Calculated properties

Formula; Method; Volume per atom [Å³ per atom]; experiment
ilmenite-type MgGeO₃; DFT (r2SCAN); 9.7; volume 9.67 Å³/atom (diffraction)